Simulation summary

Ti<sub>4</sub>WRu<sub>3</sub> (space group No. 123), titanium-site tantalum (Ta<sub>Ti</sub>) (8-fold site), 1 in 16 by r2SCAN → lattice parameter a 3.083 Å, cell parameter along the c axis 12.53 Å, average distance from the dopant site to its 8 nearest neighbors 2.672 Å, relative change in volume per atom 0.646 %
orthorhombic MgSiN<sub>2</sub> (space group No. 33), magnesium-site lutetium (Lu<sub>Mg</sub>), 1 in 8 by HSE06 → lattice parameter a 5.319 Å, unit cell dimension b 6.516 Å, cell parameter along the c axis 4.991 Å, average distance from the dopant site to its 4 nearest neighbors 2.245 Å, relative change in volume per atom 2.290 %
Sn<sub>6</sub>SiO<sub>8</sub> (space group No. 119), tin-site zinc (Zn<sub>Sn</sub>), 1 in 12 by r2SCAN → lattice parameter a 7.342 Å, cell parameter along the c axis 10.07 Å, average distance from the dopant site to its 2 nearest neighbors 1.870 Å, relative change in volume per atom -2.333 %
ThAu2In (space group Fm-3m) by r2SCAN → lattice parameter a 7.145 Å, crystal density 13.49 g/cm^3, ⟨d<sub>NN</sub>⟩ 3.094 Å, smallest interatomic separation 3.094 Å [lab value: a = 7.07 Å (diffraction)]
YTlSSe (space group No. 186), sulfur-site bromine (Br<sub>S</sub>), 1 in 8 by r2SCAN → lattice parameter a 4.097 Å, cell parameter along the c axis 15.59 Å, average distance from the dopant site to its 3 nearest neighbors 2.951 Å, relative change in volume per atom 2.335 %
Cs2LiYI6 (space group Fm-3m) by r2SCAN → lattice parameter a 12.02 Å
VGa<sub>3</sub> (space group No. 139), gallium-site aluminum (Al<sub>Ga</sub>) (site 2 of 2), 1 in 27 by r2SCAN → lattice parameter a 3.699 Å, cell parameter along the c axis 8.405 Å, average distance from the dopant site to its 12 nearest neighbors 2.731 Å, relative change in volume per atom -0.029 %
Sn2S3Se (space group P3m1), As substituting for S (site 4 of 6), 1 in 18 by r2SCAN+D3(BJ) → lattice parameter a 3.726 Å, cell parameter along the c axis 23.78 Å, average distance from the dopant site to its 3 nearest neighbors 2.660 Å, relative change in volume per atom 0.096 %